Computed values

CdSn4Se5 [I4/m], +0.75% biaxial strain in the (001) plane; DFT-PBEsol; lattice constant a 9.365 Å; lattice constant c 5.897 Å; density 6.308 g/cm³; mean distance to the nearest neighbour 2.889 Å; shortest distance from Sn to its first shell of neighbours 2.926 Å; longest distance from Sn to its first shell of neighbours 3.114 Å
Sn6AuCu3 [#166], [0001] axis strained uniaxially by -3%; DFT (r2SCAN); lattice constant a 4.451 Å; lattice constant c 37.30 Å; density 8.564 g/cm³; mean distance to the nearest neighbour 2.699 Å; shortest distance from Au to its first shell of neighbours 2.598 Å; longest distance from Au to its first shell of neighbours 2.897 Å
GaCoFe [#107]; DFT-PBEsol; lattice constant a 2.840 Å; lattice constant c 8.582 Å; density 8.853 g/cm³; mean distance to the nearest neighbour 2.432 Å
TiBr2I2 [Cmmm]; HSE06+D3; lattice constant a 8.601 Å; lattice constant b 10.01 Å; lattice constant c 3.925 Å; density 4.537 g/cm³; mean distance to the nearest neighbour 2.554 Å; shortest distance from Ti to its first shell of neighbours 2.395 Å
HgAsSb [#156]; DFT (r2SCAN); lattice constant a 4.033 Å; lattice constant c 5.775 Å; density 8.109 g/cm³; mean distance to the nearest neighbour 2.868 Å; shortest distance from Hg to its first shell of neighbours 3.123 Å; longest distance from Hg to its first shell of neighbours 3.238 Å
ordered Cs1.5Rb1.5Bi [#156], biaxial ε_∥ = +0.8%, (0001) plane; hybrid DFT (HSE06); lattice constant a 6.609 Å; lattice constant c 11.93 Å; density 3.950 g/cm³; mean distance to the nearest neighbour 3.883 Å; shortest distance from Cs to its first shell of neighbours 3.933 Å; longest distance from Cs to its first shell of neighbours 4.337 Å
RhMo [#123]; DFT (r2SCAN); lattice constant a 2.728 Å; lattice constant c 3.893 Å; density 11.40 g/cm³; mean distance to the nearest neighbour 2.728 Å; shortest distance from Rh to its first shell of neighbours 2.728 Å; longest distance from Rh to its first shell of neighbours 2.740 Å
Sn2Mn2Sm [#139]; DFT-PBEsol; lattice constant a 4.326 Å; lattice constant c 11.60 Å; density 7.612 g/cm³; mean distance to the nearest neighbour 2.775 Å
Sr6Pt2Au [P-31m]; DFT-PBEsol; lattice constant a 7.430 Å; lattice constant c 7.044 Å; density 5.486 g/cm³; mean distance to the nearest neighbour 2.988 Å
NbScBa2O6 [#38], biaxial ε_∥ = -3%, (010) plane; DFT-PBEsol; lattice constant a 7.961 Å; lattice constant b 5.923 Å; lattice constant c 5.653 Å; density 6.336 g/cm³; mean distance to the nearest neighbour 2.112 Å; shortest distance from Ba to its first shell of neighbours 2.725 Å
WMo2S4Se2 [P-6m2]; r2SCAN+D3(BJ); lattice constant a 3.212 Å; lattice constant c 19.42 Å; density 6.335 g/cm³; mean distance to the nearest neighbour 2.445 Å
Sn2Nb2S7Se [#156]; r2SCAN+rVV10; lattice constant a 3.541 Å; lattice constant c 23.92 Å; density 4.647 g/cm³; mean distance to the nearest neighbour 2.532 Å
ordered Mo0.5W0.5Ge2 [#65], at 8 GPa; DFT (r2SCAN); lattice constant a 4.634 Å; lattice constant b 8.084 Å; lattice constant c 4.636 Å; density 10.91 g/cm³; mean distance to the nearest neighbour 2.643 Å; shortest distance from W to its first shell of neighbours 2.664 Å
Mg2SiS4 [#164], [11-20] axis strained uniaxially by -2%; hybrid DFT (HSE06); lattice constant a 7.380 Å; lattice constant c 5.951 Å; density 2.462 g/cm³; mean distance to the nearest neighbour 2.254 Å; shortest distance from Mg to its first shell of neighbours 2.542 Å; longest distance from Mg to its first shell of neighbours 2.742 Å
Co4EuP3 [#123]; DFT-PBEsol; lattice constant a 3.643 Å; lattice constant c 7.962 Å; density 7.553 g/cm³; mean distance to the nearest neighbour 2.277 Å; shortest distance from Co to its first shell of neighbours 2.166 Å; longest distance from Co to its first shell of neighbours 2.228 Å
Ni8Zn5HgGe2 [Cmmm], +1.6% biaxial strain in the (001) plane; DFT (r2SCAN); lattice constant a 6.550 Å; lattice constant b 11.06 Å; lattice constant c 5.449 Å; density 9.608 g/cm³; mean distance to the nearest neighbour 2.489 Å; shortest distance from Ni to its first shell of neighbours 2.456 Å
GaAlZnLaGe [#99]; DFT (r2SCAN); lattice constant a 4.368 Å; lattice constant c 20.98 Å; density 6.200 g/cm³; mean distance to the nearest neighbour 2.659 Å
Hg2Cd4SeSTe4 [#21], biaxial ε_∥ = +0.5%, (001) plane; hybrid DFT (HSE06); lattice constant a 6.430 Å; lattice constant b 19.14 Å; lattice constant c 6.357 Å; density 6.251 g/cm³; mean distance to the nearest neighbour 2.722 Å; shortest distance from Se to its first shell of neighbours 2.709 Å
C12H14Cl2N2O8 [P-1]; HSE06+D3; lattice constant a 6.073 Å; lattice constant b 6.680 Å; lattice constant c 9.755 Å; density 1.669 g/cm³; mean distance to the nearest neighbour 1.188 Å; shortest distance from H to its first shell of neighbours 1.080 Å [measured: a = 6.069, b = 6.726, c = 9.8 Å (single crystal, 120 K, single-crystal X-ray diffraction, on the paper's own axes)]
Cu4Ti2ZrHfSi8 [#107]; DFT (r2SCAN); lattice constant a 5.127 Å; lattice constant c 17.55 Å; density 6.076 g/cm³; mean distance to the nearest neighbour 2.504 Å; shortest distance from Ti to its first shell of neighbours 2.644 Å; longest distance from Ti to its first shell of neighbours 2.874 Å
HgCdSSe [#46], biaxial ε_∥ = +3%, (001) plane; DFT (r2SCAN); lattice constant a 8.795 Å; lattice constant b 8.785 Å; lattice constant c 11.52 Å; density 6.328 g/cm³; mean distance to the nearest neighbour 2.602 Å; shortest distance from Hg to its first shell of neighbours 2.594 Å
ordered Hf0.5Zr0.5 [#187], biaxial ε_∥ = +2%, (0001) plane; DFT (r2SCAN); lattice constant a 3.283 Å; lattice constant c 5.032 Å; density 9.534 g/cm³; mean distance to the nearest neighbour 3.150 Å; shortest distance from Zr to its first shell of neighbours 3.150 Å; longest distance from Zr to its first shell of neighbours 3.283 Å
Zn4HgS3Se2 [#44], biaxial ε_∥ = -1.2%, (100) plane; hybrid DFT (HSE06); lattice constant a 4.011 Å; lattice constant b 3.925 Å; lattice constant c 27.97 Å; density 5.402 g/cm³; mean distance to the nearest neighbour 2.400 Å; shortest distance from Zn to its first shell of neighbours 2.350 Å
C5H5BrClN [#29], at 2 GPa; r2SCAN+D3(BJ); lattice constant a 14.22 Å; lattice constant b 3.956 Å; lattice constant c 10.28 Å; density 2.233 g/cm³; mean distance to the nearest neighbour 1.221 Å; shortest distance from H to its first shell of neighbours 1.068 Å [measured: C5H5BrClN (Pca21): a = 14.274, b = 4.44, c = 10.581 Å (297 K, X-ray diffraction, on the paper's own axes)]